Computed values

compound, space group, system, method, remark, result, experiment
Cs2MnO4, "Cmc2_1, orthorhombic", -, r2SCAN+U, the magnetic order is undecided, largest atomic moment 0.83 μB; magnetisation 0.08 T; lead of parallel spins over the best other order 0.0 meV per magnetic atom, -
LuZnAlGe2, "P-3m1, trigonal", -, r2SCAN, -, formation energy -0.4 eV per atom, -
K2Fe2O5, C2/m, -, r2SCAN+U, -, magnetic moment 0.0 μB per atom, -
Al3PS3, "Pmn2_1, orthorhombic", -, r2SCAN+rVV10, -, volume 21 Å³ per atom, -
MnP-type CoP, -, -, r2SCAN, -, largest atomic moment 0.31 μB; magnetisation 0.15 T; size of the spin polarisation at Fermi level 53 %; lead of parallel spins over the best other order 6.6 meV per magnetic atom, -
ArTl2PdF6, "I4/mmm, tetragonal", -, r2SCAN, -, magnetic moment 0.0 μB per atom, -
Pb2Os(CN)4, "I4/mmm, tetragonal", -, r2SCAN, -, calculated band gap 1.0 eV, -
MoBe12, "I4/mmm, tetragonal", -, r2SCAN, -, density 3.11 g/cm³; energy above competing phases -25 meV/atom; cohesive energy 4.07 eV/atom; states at Fermi level 0.12 per eV per atom, "density = 3 g/cm³ (ceramic, 298 K)"
LiB, P6/mmm, -, r2SCAN, -, density 1.29 g/cm³; energy above competing phases 129 meV/atom; cohesive energy 3.99 eV/atom; states at Fermi level 0.14 per eV per atom, -
Ba2SrV2O8, "R3m, rhombohedral", -, r2SCAN+rVV10, -, shear modulus 36 GPa; Young's modulus 95 GPa, -
LiNb4S8, "R3m, rhombohedral", -, "r2SCAN, fully quasi-harmonic", -, mean linear thermal expansion at 300 K in the full quasi-harmonic approximation by r2SCAN 17.6 10⁻⁶/K, -
RbKLaSbO5, P4/nmm, -, r2SCAN, -, formation energy -2.3 eV per atom, -
SrNiAl4, Cmcm, -, r2SCAN, -, magnetic moment 0.0 μB per atom, -
Ir5Si3, "Cmcm, orthorhombic", -, r2SCAN, -, volume 14 Å³ per atom, -
KNaO, "P-1, triclinic", -, r2SCAN, -, volume 18 Å³ per atom, -
FeVO3(OH), "Pmn2_1, orthorhombic", -, a test of r2SCAN+U's magnetic order (no splitting calculated), -, mean altermagnetic splitting in HSE06 0.000 eV, -
K2SiO3, C2/m, -, r2SCAN+rVV10, -, volume 17 Å³ per atom, K2SiO3 (P21/c): volume = 16.80 Å³/atom (diffraction)
LiBaAuC4, "C2, monoclinic", -, DD-r2SCANH with spin-orbit coupling, -, calculated band gap 4.2 eV, -
FeAl3O6, "R-3, rhombohedral", -, r2SCAN+U, -, calculated least direct gap 3.17 eV, -
Cs8Co2Se6I3, "P1, triclinic", -, r2SCAN+rVV10, the magnetic order is undecided, magnetic moment 0.0 μB per atom, -
Li3HoBr6, "C2/m, monoclinic", -, r2SCAN+rVV10, -, bulk modulus 21 GPa, -
AgHg4O4F, C2/c, -, HSE06, -, calculated least direct gap 2.06 eV, -
Ta4Os7Si6, "Im-3m, cubic", -, PBE, -, magnetic moment 0.0 μB per atom, -
cotunnite-type ZrO2, -, compare: structure, LDA, -, volume in LDA 9.70 Å³ per atom; formation energy in LDA -3.777 eV per atom, "ZrO2 (P21/c): volume = 11.73 Å³/atom (298 K, diffraction); ZrO2 (monoclinic, P21/c): formation enthalpy = -1101 kJ/mol"
CaHgPb, P63mc, -, r2SCAN, -, density 8.87 g/cm³; energy above competing phases -8 meV/atom; cohesive energy 2.31 eV/atom; states at Fermi level 0.17 per eV per atom, -
Ca5As3, I4/mcm, -, PBE, -, calculated band gap 0.0 eV, -
BaZnSiS4, Ama2, -, HSE06, -, calculated band gap 4.0 eV, -
MgZn2P2, "I4_1/acd, tetragonal", -, HSEsol, -, volume 19 Å³ per atom, -
Cs2HgTe2, "Ibam, orthorhombic", -, PBE, -, density 4.49 g/cm³; energy above competing phases 48 meV/atom; cohesive energy 2.05 eV/atom, -
Mg2VO4, "Imma, orthorhombic", -, r2SCAN, -, largest atomic moment 0.76 μB; magnetisation 0.00 T; lead of parallel spins over the best other order -14.2 meV per magnetic atom, -
Si3P4, "I-42m, tetragonal", ISPIN = 1, r2SCAN, -, shear modulus 57 GPa; Young's modulus 135 GPa, -
LaCoNiSi2, I-4m2, -, r2SCAN, -, formation energy -0.7 eV per atom, -